As measured, bulk BaSi2 (Pnma) has a band gap of 1.3 eV. We ran r²SCAN on the (11-20) surface of trigonal BaSi2 (space group P-3m1) (10.2 Å film) and found that its calculated band gap is 0.00 eV.

When a sheet of InGaSe2 (space group P-3m1) (1 layer) is calculated with HSE06@PBE (remark: doubtful), the E_vac − E_CBM is 4.14 eV.

Experiment gives the (110) surface of ZnS (F-43m) an ionisation energy of 7.5 eV ((110) face, photoemission). When a (110)-oriented surface of zinc-blende ZnS (11.6-Å-thick slab) is calculated with HSE06@PBE, the ionization energy is 6.90 eV.

When the point defect N_C (q = 0) in HfZr₃CN₃ (space group Amm2) (32-atom cell, μ_i = μ_i(pure element)) is calculated with r²SCAN, the defect formation energy is -1.45 eV.